Calculated properties

formula, space group, system, measured, theory, remark, result
(0001) hcp Lu surface, -, 10.9 Å film, -, PET-OMat-S (machine-learned potential), -, surface formation energy 0.87 J/m^2
MoSSe, P-3m1, "sheet, 1 layer", "MoSSe (P3m1): optical gap = 1.68 eV (film, 1 layer, photoluminescence)", r²SCAN+rVV10, -, calculated band gap E_g 1.79 eV
K2PtC2, "P-3m1, no. 164", "point defect Co_Pt, 1 in 6", -, r²SCAN, doubtful, ΔE_sub 2.38 eV
HfSe2, -, "neutral point defect V_Se in a sheet, 36-atom cell, Hf-rich", -, PBEsol+D3(BJ)-ATM, doubtful: it includes the strain energy of another functional's geometry, defect formation enthalpy ΔH_f 1.29 eV
Y2CH2, P-3m1, "(11-20) surface, 3.6 Å film", -, PBE, doubtful: it includes the strain energy of another functional's geometry, surface formation energy 1.20 J/m^2
Ge7Si, "Amm2, no. 38", "point defect B_Si, 1 in 4", -, PET-MAD-S 1.6 (machine-learned potential), -, ΔE_sub 0.68 eV
Pt8SiGe3, "P4/mmm, no. 123", -, -, PET-OMAD-S (machine-learned potential), doubtful, ΔH_mix relative to Pt2Si (I4/mmm) and Pt2Ge (I4/mmm) 3.777 meV atom⁻¹
AlGaP2, P-4m2, "neutral Al vacancy, 32-atom cell, from the pure elements", -, PET-OMat-S (machine-learned potential), -, defect formation enthalpy ΔH_f 4.99 eV
(10-10) TaNb2C3 surface, "P-3m1, no. 164", 10.9 Å film, -, r²SCAN+rVV10, -, calculated band gap E_g 0.00 eV
Ga4TeS3, -, isolated sheet, -, PBE, doubtful, E_vac − E_CBM 4.22 eV
WTiC2, R-3m, -, -, PBEsol, -, volume per atom 10.0 Å3/atom
MgZnGe2O6, Cm, -, -, mBJ, -, CBM effective mass 0.42 m0
FeOCl, Pmmn, -, formation enthalpy = -97.65 kcal/mol (298 K), r²SCAN, not the ground state; doubtful: it includes the strain energy of another functional's geometry, enthalpy of formation -1.33 eV per atom
(11-20) TaSiC2 surface, "R3m, no. 160", 9.6 Å film, -, optB88-vdW, doubtful: it includes the strain energy of another functional's geometry, surface formation energy 2.05 J/m^2
(11-20) La2IrAgSb2 surface, "R3m, no. 160", 7.1 Å film, -, PBE, -, E_vac − E_CBM 3.23 eV
(1 0 0) TlInBi2 surface, "Pmma, no. 51", 4.8 Å film, -, r²SCAN, doubtful: it includes the strain energy of another functional's geometry, surface formation energy 0.18 J/m^2
Lu4Pt2CoNiSb4, "R3m, no. 160", -, -, PW91, -, N(E) within ~0.4 eV of E_F 0.343 states/eV per atom
(0 0 1) rock salt HfC surface, -, 11.5 Å film, -, SCAN, -, N(E) within ~0.2 eV of E_F 0.128 states/eV per atom
TiBrCl3, P1, -, -, r²SCAN+D3(BJ), -, calculated band gap E_g 2.29 eV
Nb, Im-3m, "(110) surface, 11.7 Å film", "Nb (Im-3m): mean surface energy = 2.1 J/m² (high temperature, printed temperature unit doubtful)", r²SCAN, doubtful: it includes the strain energy of another functional's geometry, surface formation energy 2.21 J/m^2
Ga3AlO6, "Cm, no. 8", "point defect Sc_Ga (site 3 of 3), 1 in 9", -, PET-OMAD-S+D3(BJ) (machine-learned potential), -, ΔE_sub -3.37 eV
(11-20) delafossite YCuO2 surface, "R-3m, no. 166", 7.0 Å film, bulk YCuO2 (phase not stated): optical gap = 3.5 eV, HSE06, -, calculated band gap E_g 3.29 eV
TaSi3C2Ge2, "Pm, no. 6", "neutral point defect Si_Ge (2-fold site), 32-atom cell", -, PBE, -, average outward displacement of the defect's nearest neighbors -0.062 Å; largest host-atom relaxation distance 0.062 Å
Ga2AlAs2P, "I-4m2, no. 119", -, -, PBE, -, lattice constant a 4.003 Å; c-axis lattice parameter 16.98 Å
(0 1 0) SnSiO4 surface, "Cmmm, no. 65", 15.9 Å film, -, r²SCAN, -, surface formation energy 1.46 J/m^2
HgTe, -, "film with its surfaces parallel to the (110) planes, about 12 Å thick, with S for the outermost Te", -, revTPSS, -, VBM depth below vacuum 5.16 eV
K3NaIn2Al2, "P-4m2, no. 115", -, -, PET-MAD-S 1.6 (machine-learned potential), -, Hill shear modulus 8.99 GPa; Hill Young's modulus E_H 23.85 GPa; maximum zone-centre vibrational frequency of the computational cell 202.4 cm⁻¹; ΔH_mix relative to Na2InAl (F-43m) and K2InAl (F-43m) 17.13 meV atom⁻¹
Co2FeAl, P4/mmm, "(110) surface, 8.1 Å film", -, PBE, -, net magnetization 1.25 μ_B/atom
Sn3PbSeS3, "P4/mmm, no. 123", -, -, r²SCAN+SOC, -, volume per atom 25.6 Å3/atom
PbSiGe2, "R3m, no. 160", "neutral point defect V_Pb, 28-atom cell, from the pure elements", -, PET-MAD-S 1.6 (machine-learned potential), -, defect formation enthalpy ΔH_f 1.01 eV
HfTi2C3, "P-3m1, no. 164", "point defect Sc_Hf, 1 in 4", -, TPSS, doubtful: it includes the strain energy of another functional's geometry, ΔE_sub 1.05 eV
GeSb2S4, R3m, "Br substituting for S (site 2 of 4), 1 in 16", -, rev-vdW-DF2, -, lattice constant a 3.870 Å; c-axis lattice parameter 38.71 Å; average distance from the dopant site to its 3 nearest neighbors 2.977 Å; relative change in volume per atom 3.115 %